First-principles data

Li₂Mg(100) (Cmcm, orthorhombic), 9.8 Å film by GGA-PBE → work function Φ 3.5 eV
BrIIn₂ (Amm2, orthorhombic), sulfur on the bromine site, 1 in 6 by GGA-PBE → unit-cell edge length a 4.647 Å, cell length b 4.825 Å, c-axis lattice parameter 12.77 Å, mean dopant–nearest-neighbour distance 2.628 Å, change in average atomic volume -3.124 %
Mg₄O₅Zn(001) (Immm, orthorhombic), 14.9 Å film by rigid-ion Morse (force field) → E_surf 2.0 J m⁻²
InGaAlP3 (Cm) by HSE06@PBE → calculated band gap 2.2 eV
palladium(111), 17.9 Å film by LDA (remark: doubtful: it includes the strain energy of another functional's geometry) → E_surf 2.0 J m⁻² [experiment: Pd (fcc, Fm-3m): mean surface energy 2.1 J/m²]
boron nitride (P6̄m2, hexagonal), isolated sheet, 2 layers by HSE (remark: doubtful) → ionization energy 6.6 eV
CdHg2ZnTe4 (I-4), Ga substituting for Cd, 1 in 4 by GGA-PBEsol → substitution energy E_sub 0.7 eV
C₂TiW(112̄0) (R3̄m, rhombohedral), 4.5 Å film by revPBE → density of states N(E) averaged over approximately EF ± 0.2 eV 0.468 states/eV per atom
cubic sodium tetraselenoantimonate(001) (I4̄3m, cubic), 14.8 Å film by r²SCAN+D4 (remark: doubtful: it includes the strain energy of another functional's geometry) → E_surf 0.3 J m⁻²
AlGaInN₃(010) (Cm, monoclinic), 4.9 Å film by HSE06@PBE → calculated band gap 1.9 eV
CGe₃Si₄ (P4̄3m, cubic), boron on the germanium site, 1 in 12 by GGA-PBE (remark: doubtful: it includes the strain energy of another functional's geometry) → substitution energy E_sub 0.0 eV
AlN₅Sc₄ (I4/mmm, tetragonal) by GGA-PBEsol → B0 215 GPa
N₆Nb₂TaV₃ (P6̄, hexagonal) by GGA-PBEsol → heat of formation -1.3 eV per atom
NZr₂(001) (P4₂/mnm, tetragonal), 6.6 Å film by GGA-PBEsol → density of states N(E) averaged over approximately EF ± 0.2 eV 0.940 states/eV per atom
beta-N₂SZr₂ by GGA-PBE → calculated maximum gap around the Fermi energy 0.610 eV, calculated energy separation between the highest filled and lowest empty states 0.610 eV [experiment: N2SZr2 (P63/mmc): optical gap 2.9 eV (film, nanostructure, 99 nm, ellipsometry)]
Hf₂S₃Se₃Zr (Cm, monoclinic), isolated sheet, 1 layer by PET-OMAD-S+D3(BJ) (machine-learned potential) → cleavage energy Ecl 0.7 J m⁻²
AgCu₅Sn₂ (Pmm2, orthorhombic) by r²SCAN → heat of formation 0.1 eV per atom
beta-trilithium antimonide, neutral vacancy on the antimony sublattice, 32-atom cell, Li-rich by GGA-PBE → formation enthalpy 0.9 eV
HfZr2N3 (P-3m1), Na substituting for Hf, 11.1% Na by GGA-PBEsol → unit-cell edge length a 3.209 Å, c-axis lattice parameter 7.858 Å, average distance from the dopant site to its 6 nearest neighbors 2.330 Å, change in average atomic volume 0.103 %
monoclinic InGaO3 (C2/m) by GGA-PBEsol → average volume per atom 12 Å3/atom [experiment: InGaO3 (P63/mmc): volume 11.42 Å³/atom (diffraction)]
Co₂HfSi₂ (I4/mmm, tetragonal) by MACE-MPA-0 (machine-learned potential) → average volume per atom 13 Å3/atom
Al₂GaInO₆ (R3, rhombohedral) by SevenNet-l3i5 (machine-learned potential) → heat of formation -2.3 eV per atom
wolframite nickel tungsten oxide(001), 9.7 Å film by LDA → E_surf 1.6 J m⁻²
GeO₄Zr(010) (Cmmm, orthorhombic), 10.0 Å film by r²SCAN+rVV10 (remark: doubtful: it includes the strain energy of another functional's geometry) → E_surf 1.6 J m⁻²